{"formula": "rhombohedral GeBiSbTe₄", "sg": "R3m, no. 160", "case": "two-dimensional crystal, layer number N = 1", "xc": "r²SCAN", "remark": "doubtful", "ionisation energy [eV]": 5.33}
{"formula": "Bi2Sb2Se3Te3", "case": "sheet", "xc": "HSEsol", "remark": "doubtful", "ionisation energy [eV]": 6.03}
{"formula": "orthorhombic magnesium silicon nitride (010) surface", "case": "thickness t = 6.5 Å", "xc": "HSE06@PBE", "ionisation energy [eV]": 6.31}
{"formula": "anticotunnite sodium sulfide (010) surface", "case": "thickness t = 10.8 Å", "xc": "PBEsol", "ionisation energy [eV]": 4.13}
{"formula": "rhombohedral Bi₂Te₃ (bismuth telluride)", "sg": "R3̄m, no. 166", "case": "two-dimensional crystal, 2-layer", "xc": "HSE06@PBE", "ionisation energy [eV]": 5.08, "experiment": "Bi2Te3 (R-3m): ionisation energy = 5.3 eV (photoemission threshold)"}
{"formula": "Ga6P5As", "sg": "C2", "case": "(100) surface, 17.6 Å film", "xc": "PBE", "ionisation energy [eV]": 5.21}
{"formula": "rhombohedral ordered AlP₀.₅As₀.₅ (112̄0) surface", "sg": "R3m, no. 160", "case": "thickness t = 5.9 Å", "xc": "r²SCAN", "ionisation energy [eV]": 5.67}
{"formula": "Sn₃Pb₂SrO₆", "case": "two-dimensional crystal", "xc": "WC", "remark": "doubtful", "ionisation energy [eV]": 3.14}
{"formula": "rhombohedral WSSe", "sg": "R3m, no. 160", "case": "two-dimensional crystal, layer number N = 1", "xc": "LDA", "remark": "doubtful", "ionisation energy [eV]": 5.25}
{"formula": "wurtzite cadmium selenide (101̄0) surface", "case": "thickness t = 14.8 Å", "xc": "LDA", "ionisation energy [eV]": 5.79, "experiment": "CdSe (wurtzite, P63mc): ionisation energy = 6.62 eV (photothreshold)"}
{"formula": "SnGeO4", "sg": "Cmmm", "case": "(010) surface, 13.1 Å film", "xc": "LAK", "ionisation energy [eV]": 7.80}
{"formula": "Hg2STe", "sg": "R3m", "case": "(11-20) surface, 4.4 Å film", "xc": "r²SCAN", "ionisation energy [eV]": 5.47}
{"formula": "orthorhombic AlIn₂P₂As (010) surface", "sg": "Imm2, no. 44", "case": "thickness t = 12.4 Å", "xc": "rev-vdW-DF2", "ionisation energy [eV]": 5.34}
{"formula": "orthorhombic ordered In₀.₅Ga₀.₅As (100) surface", "sg": "Pmn2₁, no. 31", "case": "thickness t = 6.2 Å", "xc": "PBE", "ionisation energy [eV]": 4.92}
{"formula": "Janus SnSSe", "sg": "P3m1", "case": "sheet, 2 layers", "xc": "PBE0@PBE", "remark": "doubtful", "ionisation energy [eV]": 6.70}
{"formula": "InAs (indium arsenide)", "case": "slab cut parallel to the (110) plane, slab thickness of about 11 Å", "xc": "PBE", "ionisation energy [eV]": 4.83}
{"formula": "monoclinic ordered PbS₀.₄Se₀.₆ (110) surface", "sg": "C2/m, no. 12", "case": "thickness t = 12.3 Å", "xc": "PBE", "ionisation energy [eV]": 4.75}
{"formula": "kawazulite (Bi₂SeTe₂)", "case": "two-dimensional crystal, 2-layer", "xc": "r²SCAN", "ionisation energy [eV]": 5.37}
{"formula": "antifluorite magnesium silicide (110) surface", "case": "thickness t = 11.2 Å", "xc": "r2SCAN+D3(BJ)", "ionisation energy [eV]": 4.08}
{"formula": "Cd5S2SeTe2", "sg": "R3m", "case": "(11-20) surface, 6.5 Å film", "xc": "PBEsol", "ionisation energy [eV]": 5.54}
{"formula": "monoclinic ordered InTe₀.₂₅Se₀.₆₂₅S₀.₁₂₅", "sg": "Pm, no. 6", "case": "two-dimensional crystal, layer number N = 1", "xc": "PBE+D3(BJ)", "ionisation energy [eV]": 5.81}
{"formula": "CdSnO3", "sg": "C2/m", "case": "(100) surface, 17.4 Å film", "xc": "optB88-vdW", "ionisation energy [eV]": 6.90}
{"formula": "MgBe3O4", "sg": "Cm", "case": "(010) surface, 4.3 Å film", "xc": "PBEsol+D3(BJ)", "ionisation energy [eV]": 5.85}
{"formula": "ScInN2", "sg": "P3m1", "case": "(11-20) surface, 5.3 Å film", "xc": "HSEsol", "ionisation energy [eV]": 5.13}
{"formula": "ordered Hf₀.₅Ti₀.₅O₂", "case": "slab cut parallel to the (100) plane, slab thickness of about 8 Å", "xc": "r²SCAN", "ionisation energy [eV]": 7.15}
{"formula": "PbI₂ (lead iodide)", "case": "two-dimensional crystal", "xc": "r²SCAN", "ionisation energy [eV]": 6.57}
{"formula": "rhombohedral MgGeN₂ (magnesium germanium nitride)", "sg": "R3̄m, no. 166", "case": "(112̄0) surface, thickness t = 7.4 Å", "xc": "PBE", "ionisation energy [eV]": 4.27}
{"formula": "orthorhombic lead(II) oxide", "case": "two-dimensional crystal, layer number N = 1", "xc": "rev-vdW-DF2", "ionisation energy [eV]": 4.93}
{"formula": "baddeleyite-type titanium dioxide (001) surface", "case": "thickness t = 12.3 Å", "xc": "PBEsol", "ionisation energy [eV]": 7.62, "experiment": "TiO2 (P42/mnm): ionisation energy = 7.36 eV (single crystal, (001) face, photoelectron spectroscopy)"}
{"formula": "γ-copper(I) iodide (110) surface", "sg": "F4̄3m, no. 216", "case": "thickness t = 14.7 Å", "xc": "PBEsol", "ionisation energy [eV]": 4.67, "experiment": "CuI (F-43m): ionisation energy = 5.2 eV"}
{"formula": "hexagonal BP (boron phosphide)", "sg": "P6̄m2, no. 187", "case": "two-dimensional crystal, layer number N = 1", "xc": "optB86b-vdW", "ionisation energy [eV]": 5.23}
{"formula": "chalcopyrite copper aluminum disulfide (110) surface", "case": "thickness t = 5.7 Å", "xc": "PW91+U", "ionisation energy [eV]": 6.18}